DFT results

[MACE-MPA-0 (machine-learned potential)] Sn₂SO₃ (space group R3̄m, No. 166): stiffness matrix element C44 = 36.69 GPa, polycrystalline Poisson's ratio ν (Hill average) = 0.275, vL (polycrystal) = 4.609 km s⁻¹, polycrystalline transverse sound velocity = 2.567 km s⁻¹, θD from elastic constants = 330.4 K
[GFN1-xTB (tight binding)] CoSi (space group Fm-3m): volume = 13 Å^3/atom
[PBEsol] nickeline (NiAs) (space group P6₃/mmc, No. 194), external pressure of 10 GPa: electronic density of states near the Fermi level (within about 0.2 eV) = 0.528 states/eV per atom, average electron speed at the Fermi level = 5.575 10⁵ m/s
[PET-MAD-S 1.6 (machine-learned potential)] Li8TiO6 (space group P63cm): incompressibility = 81 GPa
[HSE06@PBE] KYS₂ (potassium yttrium sulfide) (space group R3̄m, No. 166), uniaxial strain ∥ [112̄0]: +1%: theoretical bandgap = 3.4 eV; vs experiment: KYS2 (R-3m): optical gap 4.01 eV (at room temperature, from photoluminescence excitation spectra, on an Eu-doped single crystal)
[PBE] ordered InSe₀.₅S₀.₅, nanosheet (remark: doubtful): conduction band minimum below the vacuum level = 4.9 eV
[PBEsol] CoCu₂Al intermetallic (space group R3̄m, No. 166): lattice parameter a = 2.589 angstrom, c lattice constant = 24.77 angstrom, ρ = 7.382 g/cc, average distance from each atom to its closest neighbor = 2.533 angstrom
[PBE+D3(BJ)] ordered NbS₁.₅Se₀.₅ (space group R3m, No. 160): electronic density of states near the Fermi level (within about 0.2 eV) = 0.877 states/eV per atom
[PBEsol] Co₂Cu intermetallic (space group P4/mmm, No. 123): volume = 13 Å^3/atom
[PBEsol] Zr₅Al₂C₃ (zirconium aluminum carbide) (space group R3̄m, No. 166), uniaxial strain ∥ [112̄0]: +3%: electronic density of states near the Fermi level (within about 0.2 eV) = 0.303 states/eV per atom, elastic strain energy = 11.73 meV atom⁻¹, uniaxial stress (tension positive) = 7.608 GPa
[revPBE] AlN (aluminum nitride), uniaxial strain ∥ [0001]: -0.8%: theoretical bandgap = 4.0 eV; vs experiment: unstrained AlN (hexagonal, P63mc): band gap 5.9 eV (293 K)
[B3LYP] LuScSi₂O₇ (space group C2, No. 5), biaxial ε∥ = -1.6%, (010) plane: theoretical bandgap = 7.0 eV
[MACE-MPA-0 (machine-learned potential)] Pb₂HfSnO₆ (lead hafnium tin oxide) (space group P4mm, No. 99), 67% unlike-species pairs, P4mm ordering: ΔE vs. I4mm order = 5.010 meV atom⁻¹
[PBEsol] ScTaNO (space group P6̄m2, No. 187), lattice parameters set to ScTaCO values: average distance from each atom to its closest neighbor = 2.231 angstrom, mean N-site bond distance (CN = 6) = 2.220 angstrom
[PET-OMAD-S (machine-learned potential)] ordered MgS₀.₅Se₀.₅ (space group R3m, No. 160): VRH shear modulus G = 14.60 GPa, E_VRH = 39.90 GPa, stiffness matrix element C11 = 73.50 GPa, stiffness matrix element C12 = 39.45 GPa, stiffness matrix element C13 = 35.48 GPa, stiffness matrix element C33 = 80.39 GPa
[PET-OMAD-S (machine-learned potential)] rutile-type RuO₂, external pressure of 3 GPa: volume = 10 Å^3/atom; vs experiment: RuO2 (P42/mnm) at ambient pressure: volume 10.45 Å³/atom (diffraction)